DFT results

| Compound | Space group | Case | experiment | Theory | Result |
|---|---|---|---|---|---|
| IrSnTe4 | C2/m, #12 | +4.5% axial strain along [001] at fixed cross-section | - | r2SCAN+SOC | density of states within about 0.2 eV of the Fermi energy 0.399 states/eV per atom |
| BaIrRhO6 | P312, #149 | uniaxial strain ∥ [0001]: -1% | - | MN15-L | density of states within about 0.2 eV of the Fermi energy 0.338 states/eV per atom |
| ScIr2Ga2 | I4/mmm, #139 | - | - | OFR2 | density of states within about 0.2 eV of the Fermi energy 0.482 states/eV per atom |
| Y3NbN4 | Cmmm, #65 | - | - | r2SCAN+SOC | density of states within about 0.2 eV of the Fermi energy 0.239 states/eV per atom |
| Mg2ScAg | F-43m, #216 | - | - | r²SCAN | density of states within about 0.2 eV of the Fermi energy 0.550 states/eV per atom; average vF 4.377 10⁵ m/s; free-carrier plasma energy averaged over all directions 3.903 eV; direction-averaged resistivity scaling figure of merit (ρ0λ) 16.56 10⁻¹⁶ Ω m² |
| awaruite (Ni3Fe) | - | under biaxial strain of -1.2% in the (001) plane | unstrained Ni3Fe (Pm-3m): ordered moment 2.97 μB (for Fe, neutron diffraction) | HSE | density of states within about 0.2 eV of the Fermi energy 0.188 states/eV per atom; spin polarisation of the electronic states near the Fermi level 14.85 %; largest on-site spin moment 3.562 Bohr magnetons; strain energy per atom 2.884 meV per atom; mean in-plane stress σ∥ (positive = tensile) -3.346 GPa |
| Ta2AuMg | P4/mmm, #123 | - | - | r²SCAN | density of states within about 0.2 eV of the Fermi energy 0.678 states/eV per atom; average vF 4.935 10⁵ m/s; free-carrier plasma energy averaged over all directions 5.522 eV; ab-plane unscreened plasma frequency 6.236 eV; unscreened plasma frequency along c 3.705 eV; direction-averaged resistivity scaling figure of merit (ρ0λ) 9.350 10⁻¹⁶ Ω m² |
| Ba3MgO | Pm-3m, #221 | under biaxial strain of -1% in the (001) plane | - | DFT-LDA | density of states within about 0.2 eV of the Fermi energy 1.022 states/eV per atom; strain energy per atom 0.616 meV per atom; mean in-plane stress σ∥ (positive = tensile) -0.384 GPa |
| ZrNi6Al | P4/mmm, #123 | under biaxial strain of +1.5% in the (110) plane | - | GGA-PBEsol | density of states within about 0.2 eV of the Fermi energy 0.769 states/eV per atom; strain energy per atom 5.779 meV per atom; mean in-plane stress σ∥ (positive = tensile) 5.066 GPa |
| SrAl2 | P4/nmm, #129 | - | - | DFT-LDA | density of states within about 0.2 eV of the Fermi energy 0.292 states/eV per atom |
| CaMgGa3 | I-4m2, #119 | in the CaZnGa3 lattice | - | BEEF-vdW | density of states within about 0.2 eV of the Fermi energy 0.251 states/eV per atom |
| Ru7Ir | Fmm2, #42 | - | - | GGA-PBEsol | density of states within about 0.2 eV of the Fermi energy 0.766 states/eV per atom; Hill-averaged shear modulus GH 218.3 GPa; Young's modulus (Voigt–Reuss–Hill average) 543.5 GPa; Hill-averaged Poisson ratio 0.245; longitudinal wave speed cL in a polycrystal 6.809 km/s; polycrystalline transverse sound velocity 3.958 km/s |
| LaAu2Ge2 | I4/mmm, #139 | - | - | MS2 | density of states within about 0.2 eV of the Fermi energy 0.282 states/eV per atom |
| PtPd2Li | P4/mmm, #123 | - | - | r²SCAN | density of states within about 0.2 eV of the Fermi energy 0.773 states/eV per atom; average vF 3.867 10⁵ m/s; free-carrier plasma energy averaged over all directions 5.818 eV; ab-plane unscreened plasma frequency 5.440 eV; unscreened plasma frequency along c 6.509 eV; direction-averaged resistivity scaling figure of merit (ρ0λ) 8.145 10⁻¹⁶ Ω m² |
| TiMo5AlAg | Pmm2, #25 | - | - | r²SCAN | density of states within about 0.2 eV of the Fermi energy 0.906 states/eV per atom |
| SrPdAg4 | P-6m2, #187 | (10-10) biaxial strain, ε∥ = -3%, ε⊥ = 0 | - | HSE | density of states within about 0.2 eV of the Fermi energy 0.267 states/eV per atom; strain energy per atom 22.35 meV per atom; mean in-plane stress σ∥ (positive = tensile) -6.098 GPa |